Calculated properties

| formula | space group | case | functional | remark | result | measured |
|---|---|---|---|---|---|---|
| C10H10AuN2S8 | P-1 | - | rVV10 | - | formation enthalpy -0.04 eV per atom | - |
| Ir4Au5Ni | P4/mmm | - | SevenNet-0 (machine-learned potential) | - | single-crystal elastic constant C44 35.81 GPa; Poisson's ratio from the Hill-averaged bulk and shear moduli 0.421; longitudinal sound speed in the polycrystalline material 3.556 km/s; v_t (polycrystal) 1.312 km/s; elastic-constant Debye temperature T_D 177.2 K | - |
| wurtzite InAs | P6_3mc | (10-10) plane strained biaxially by -0.8% | DFT (r2SCAN) | - | length of lattice vector c 7.027 Å; density ρ 5.583 g/cm^3; mean NN distance 2.634 Å; shortest As–neighbor distance in the first coordination shell 2.634 Å; longest center-to-vertex distance in the As coordination polyhedron 2.640 Å; strain along the (10-10) plane normal 0.596 % | InAs (P63mc): a = 4.274, c = 7.025 Å (nanostructure, X-ray diffraction); unstrained InAs (F-43m): density 5.66 g/cm³ (300 K) |
| La2Ir3RhGe4 | P-4m2 | - | MGGAC | - | reflectivity at 589 nm 49.89 %; refractive index at a wavelength of 589 nm 2.459; 589 nm extinction coefficient 2.768; refractive index at a wavelength of 193 nm 2.092; 193 nm extinction coefficient 1.907 | - |
| CsLaPbF6 | P321 | P3 order with 40% unlike pairs | DFT (r2SCAN) | doubtful | directional harmonic mean hole mass ⟨1/m_h*⟩⁻¹ 4.130 m_0 | - |
| ScHfTaO6 | P-31c | - | DFT (PBEsol) | - | lowest q = 0 optical phonon frequency ν_opt (minus sign if imaginary) 49.03 1/cm; ε_∞ (isotropic average) 5.087; n_avg (long-wavelength limit, mean over directions) 2.255; n_e − n_o -0.236 | - |
| TiRhCoGa | F-43m | - | DFT (PBEsol) | not the ground state | magnetic moment 0.22 Bohr magnetons per atom | - |
| Co8InSiAl6 | Fmmm | ferromagnetic configuration | DFT (PBEsol) | - | formation enthalpy -0.49 eV per atom | - |
| AgCuZnGeTe4 | I-4 | - | BEEF-vdW | doubtful: it includes the strain energy of another functional's geometry | formation enthalpy -0.15 eV per atom | - |
| SrPbH6 | R-3 | - | DFT (PBEsol) | - | volume per atom 11.4 Å³/atom | - |
| TiGe2O6 | P-31m | - | RPA@r2SCAN | - | formation enthalpy -2.25 eV per atom | - |
| PtSSe | P3m1 | under 1.5 GPa | optB88-vdW | - | DOS within ~0.4 eV of E_F 0.229 states/eV per atom | - |